Formula, Space group, Case, Method, Remark, Highest zone-center phonon frequency [cm⁻¹], experiment
Ba6PtAg, Amm2, on the lattice of Ca6PtAg, DFT (r2SCAN), without LO-TO splitting, 116, -
NaLaTe2, "R-3m, No. 166", -, DFT (PBEsol), without LO-TO splitting, 154, -
Sc6SbAs3Se2, C2, -, DFT (r2SCAN), without LO-TO splitting, 267, -
Sc2BAlN4, "P3m1, No. 156", -, hybrid DFT (HSE06), without LO-TO splitting, 1156, -
Sc3GaN4, "Cmmm, No. 65", ε_biax = -1% in the (010) plane, PET-OMAD-S (machine-learned potential), without LO-TO splitting, 686, -
Pb3Sn3S2Se4, P-3m1, +2.25% uniaxial strain along [1-100], SG4, without LO-TO splitting, 223, -
HfTiCu, I4mm, +3% uniaxial strain along [100], PET-OMat-S (machine-learned potential), without LO-TO splitting, 239, -
LuScTe2BrCl, "Pmm2, No. 25", ε_biax = -1.5% in the (001) plane, PET-OMAD-S+D3(BJ) (machine-learned potential), without LO-TO splitting, 288, -
Sn7S2Se2Te3, C2/m, -, PET-OMAD-S (machine-learned potential), without LO-TO splitting, 178, -
CsPbCO3F, "P-6m2, No. 187", -, DFT (PBEsol), without LO-TO splitting, 1411, highest zone-centre phonon = 1407 cm⁻¹ (vibrational spectroscopy)
PdCu7, "Fm-3m, No. 225", -, PET-OMat-S (machine-learned potential), without LO-TO splitting, 260, -
Sb2S2Se, "R-3m, No. 166", -, r2SCAN+D3(BJ), without LO-TO splitting, 281, -
Zn4SSeTe2, "Cm, No. 8", -, hybrid DFT (HSE06), without LO-TO splitting, 293, -
Al4AsSe3, I4/mmm, on the lattice of Al4AsS3, hybrid DFT (HSE06), without LO-TO splitting, 298, -
Sc2In2Y3N7, "R3m, No. 160", -, DFT (PBEsol), without LO-TO splitting, 590, -
BaMgB2O5, "C2, No. 5", ε_biax = +1% in the (100) plane, HSE12s, without LO-TO splitting, 1421, -
BaPtAl6, "P4/mmm, No. 123", -, PET-OMAD-S (machine-learned potential), without LO-TO splitting, 359, -
NbVRh2Pt2Zn2, "C222, No. 21", -, DFT (PBEsol), without LO-TO splitting, 264, -
HfNbRuZn, "I4/mmm, No. 139", -, DFT (PBEsol), without LO-TO splitting, 217, -
yttrium orthoaluminate perovskite, -, under an applied pressure of 6 GPa, DFT (PBEsol), without LO-TO splitting, 748, -
Cu3Si2, C2/m, -, DFT (PBEsol), without LO-TO splitting, 361, -
tellurium dioxide (TeO2), "C2, No. 5", -, DFT (PBEsol), without LO-TO splitting, 713, "TeO2 (P41212): highest zone-centre phonon = 786 cm⁻¹ (at 85 K, by Raman scattering, on a single crystal)"
Li2Be2PAs, "P-6m2, No. 187", -, PET-OMat-S (machine-learned potential), without LO-TO splitting, 650, -
Ti3Au, "P4/mmm, No. 123", ε_biax = -1% in the (001) plane, DFT (PBEsol), without LO-TO splitting, 277, -
PtPbSbO6, "P312, No. 149", -, MACE-MPA-0 (machine-learned potential), without LO-TO splitting, 584, -
magnesium telluride (MgTe), "P42/mnm, No. 136", under an applied pressure of 1.5 GPa, DFT (LDA), without LO-TO splitting, 287, -
CaIrSn, "P4/nmm, No. 129", under an applied pressure of 1.5 GPa, DFT (PBEsol), without LO-TO splitting, 214, -
Ti3Pd5, "P4/mmm, No. 123", ε_biax = -0.8% in the (110) plane, DFT (PBEsol), without LO-TO splitting, 273, -
V5Pd, "Cmmm, No. 65", under an applied pressure of 3 GPa, MEAM (force field), doubtful: it relaxed to a cell whose proportions differ from the given one's by over 8%; without LO-TO splitting, 296, -
GaSeCl, P21/m, -, SevenNet-0+D3(BJ) (machine-learned potential), doubtful: it relaxed to a cell whose proportions differ from the given one's by over 8%; without LO-TO splitting, 405, -
K2CoF2Br2, "C2/m, No. 12", ε_biax = +1% in the (001) plane, DFT (PBEsol), doubtful: the cell isn't fully relaxed; without LO-TO splitting, 455, -
CaAuZn3, "I4mm, No. 107", -, PET-OMAD-S (machine-learned potential), without LO-TO splitting, 200, -